| Formula | Space group | Case | measured | Theory | Remark | Result |
|---|---|---|---|---|---|---|
| Ba8Ge3O16Si | Pm | - | - | PBEsol | - | mean electron effective mass 0.42 m_e |
| GeSi2W3 | P4/mmm | - | - | HSE06 | doubtful: it includes the strain energy of another functional's geometry | formation energy 0.33 eV/atom |
| La3GaC | Pm-3m | - | - | PET-OMat-S (machine-learned potential) | - | lowest optical phonon at the zone centre (negative if imaginary) -135.4 cm⁻¹ |
| BaSrCa2Au4Zn4 | C2/m | - | - | r2SCAN | - | formation energy -0.62 eV/atom |
| wurtzite InN | - | [11-20] axis strained uniaxially by -2.4% | InN (F-43m): highest zone-centre phonon 457 cm⁻¹ (film, Raman scattering) | AM05 | doubtful: the result may have an error that comes from the set-up or the analysis; without LO-TO splitting | highest zone-center phonon frequency 562 cm-1 |
| FeNiSi2 | P4/mmm | - | - | HSE06 | - | lowest optical phonon at the zone centre (negative if imaginary) 158.1 cm⁻¹ |
| Sn7Si3 | R3m | - | - | GFN1-xTB (tight binding) | without LO-TO splitting | highest zone-center phonon frequency 474 cm-1 |
| AlN4Sc3 | Pm-3m | - | - | PBE0 | - | calculated band gap 2.13 eV |
| MoSeTe | P-3m1 | - | - | r2SCAN+rVV10 | - | lowest optical phonon at the zone centre (negative if imaginary) 19.85 cm⁻¹ |
| Nb3Pd | Pm-3n | - | - | AM05 | - | density of states within about 0.2 eV of the Fermi level 1.270 states/eV per atom |
| Ba2O9SrW2 | R-3m | - | - | r2SCAN | - | lattice constant a 5.663 Å; lattice constant c 20.92 Å; density 7.494 g/cm³; mean distance to the nearest neighbour 2.081 Å; shortest distance from Ba to its first shell of neighbours 2.828 Å; longest distance from Ba to its first shell of neighbours 3.028 Å |
| MgPt4SbZn | P4/mmm | - | - | r2SCAN | - | phonon-limited resistivity at 300 K 5.6 μΩ cm |
| GeSbTe3 | R3m | - | - | r2SCAN+rVV10 | without LO-TO splitting | highest zone-center phonon frequency 193 cm-1 |
| BaIrRhSi2 | I-4m2 | - | - | r2SCAN | - | volume 20.6 Å³/atom |
| L10 CoPt | - | [110] axis strained uniaxially by -2.4% | unstrained CoPt (P4/mmm): net moment 1.2 μB/atom | PBEsol | - | net magnetic moment 1.10 μB/atom |
| Ga2In2SSe3 | Pm | under biaxial strain of -3% in the (001) plane | - | HSE06+D3(BJ) | - | volume 24.0 Å³/atom |
| S6V2W | R-3 | - | - | rVV10 | - | calculated band gap 0.00 eV |
| Br2SSr2 | R-3m | - | - | vdW-DF3-opt2 | - | volume 32.2 Å³/atom |
| Ag2Cl6GaNa | R3 | - | - | PBEsol | - | elastic constant C33 39.84 GPa; elastic constant C44 8.80 GPa; Poisson's ratio (Hill average) 0.382; longitudinal speed of sound in a polycrystal 3.442 km/s; transverse speed of sound in a polycrystal 1.505 km/s; elastic Debye temperature 179.8 K |
| B2 AlRu | Pm-3m | [001]–[110] shear strain: +1.5% | - | HSEsol | - | lowest optical phonon at the zone centre (negative if imaginary) 315.3 cm⁻¹ |
| NbO6ScSr2 | C2/m | - | - | MACE-MPA-0 (machine-learned potential) | - | formation energy -3.25 eV/atom |
| HgN2Sn | I-42d | - | - | PBEsol+SOC | - | volume 15.8 Å³/atom |
| Pt2S5SeV | P3m1 | - | - | r2SCAN+D3(BJ) | - | density 6.598 g/cm³; mean distance to the nearest neighbour 2.395 Å; lattice constant a 3.494 Å; lattice constant c 16.20 Å; mean distance from the V site to its 6 nearest neighbours 2.462 Å |
| TlHfS2Cl | P21/m | - | - | BEEF-vdW | - | calculated band gap 1.65 eV |
| As2Ta | P6422 | - | - | r2SCAN | - | lowest optical phonon at the zone centre (negative if imaginary) 45.31 cm⁻¹ |
| H2HfSe | R3m | - | - | TM | - | hole mass (harmonic mean over directions) 0.493 m_e |
| ZrNbGe2Sb2 | P4mm | - | - | PBEsol | - | lowest optical phonon at the zone centre (negative if imaginary) 103.9 cm⁻¹ |
| CaZrP2O8 | C2/m | - | - | r2SCAN | - | lowest optical phonon at the zone centre (negative if imaginary) 37.44 cm⁻¹; mean electronic relative permittivity 2.967; long-wavelength refractive index (mean over directions) 1.723 |
| Cd3SSnTe3 | Pm | constrained to the SnGe3STe3 lattice | - | MACE-MPA-0 (machine-learned potential) | without LO-TO splitting | highest zone-center phonon frequency 207 cm-1 |
| AgAlPbTe3 | Cm | constrained to the AgCdAlTe3 lattice | - | r2SCAN+rVV10 | - | calculated band gap 0.75 eV |
| AlNaTe2 | P-3m1 | - | - | BEEF-vdW | - | bulk modulus 36 GPa |
| BaInO8Rh3Sr | R3m | - | - | SevenNet-l3i5 (machine-learned potential) | doubtful: the cell and its end members may not have kept one structure | energy of mixing from Sr2InRh3O8 and Ba2InRh3O8 in the R3m structure 9.056 meV/atom |